Simulation summary

Calculations on Ca3WO6 (#225) (at 3 GPa) with B3LYP yield a calculated min. direct gap of 4.638 eV. Calculations on Be8CoIrAl2 (#115) (at 3 GPa) with HSE06 hybrid DFT yield a calculated min. direct gap of 0.905 eV and an optical transition energy (median) of 3.747 eV. Calculations on calcite-type FeBO3 with TPSS yield a calculated min. direct gap of 0.945 eV. Calculations on KNaTlPO4 (#82) with HSE06 hybrid DFT yield a calculated min. direct gap of 4.912 eV. Calculations on Sn3ZrSSe7 (#8) with rev-vdW-DF2 (remark: doubtful: the gap is so narrow that the bands may be crossed or inverted) yield a calculated min. direct gap of 0.306 eV. With TASK, we obtain for C6H4BBrO2 (#15) (-2.25% biaxial strain in the (001) plane) a calculated min. direct gap of 4.648 eV. With HSE06@PBE, we obtain for PbSnSe2 (#38) a calculated min. direct gap of 0.907 eV. With GW (G0W0 from r²SCAN), we obtain for InAlO3 (R3c) (-0.5% biaxial strain in the (0001) plane) a calculated min. direct gap of 4.595 eV. With DD-RSH-CAM, we obtain for Cs2AuBi (Cmcm) a calculated min. direct gap of 1.414 eV. With HSE06 hybrid DFT, we obtain for Ag2CdSnTe4 (#121) (+2% uniaxial strain along [001]) a calculated min. direct gap of 0.551 eV. Calculations on ScBr2I (C2/m) (-2.4% biaxial strain in the (001) plane) with TASK yield a calculated min. direct gap of 3.480 eV. Calculations on NiPt3O8 (#164) (+2.25% biaxial strain in the (0001) plane) with TASK yield a calculated min. direct gap of 0.908 eV. With HSE06+D3(BJ), we obtain for Zr3S3Se2Te (#8) a calculated min. direct gap of 0.781 eV. With DFT-LDA, we obtain for ScInAl2N4 (#156) (-3% uniaxial strain along [0001]) a calculated min. direct gap of 1.871 eV. Calculations on KNaCu2C4 (#123) with HSE06 hybrid DFT yield a calculated min. direct gap of 2.718 eV and an optical transition energy (median) of 5.718 eV. Calculations on zinc-blende SiGe (+2% uniaxial strain along [001]) with r2SCAN meta-GGA yield a calculated min. direct gap of 1.956 eV. Calculations on SrMgCu2As2 (#164) with HSE06 hybrid DFT yield a calculated min. direct gap of 0.728 eV. With DD-RSH-CAM, we obtain for C7H6N4O (#2) a calculated min. direct gap of 5.026 eV. Calculations on BaAs2O6 (#15) with HSE06 hybrid DFT yield a calculated min. direct gap of 5.014 eV. With rVV10, we obtain for C18H10Cl2O2S2 (#2) (at 1.5 GPa) a calculated min. direct gap of 1.174 eV. Experimentally, C18H10Cl2O2S2 (P-1) at ambient pressure has an optical gap of 2.08 eV (295 K, optical spectroscopy). Calculations on cubic Hf3N4 (I-43d) (-2.4% uniaxial strain along [111]) with DFT-LDA yield a calculated min. direct gap of 0.908 eV. Experimentally, unstrained Hf3N4 (cubic (c-Hf3N4), I-43d) has a band gap of 1.8 eV. Calculations on BeCd2SeTe2 (#44) (on the lattice of BeZn2SeTe2) with DFT (PBEsol) yield a calculated min. direct gap of 1.276 eV. With HSE06 hybrid DFT, we obtain for CsCdCoH6 (#149) (at 9 GPa) a calculated min. direct gap of 4.231 eV. With DD-RSH-CAM, we obtain for SrCaSnO4 (#63) a calculated min. direct gap of 5.868 eV.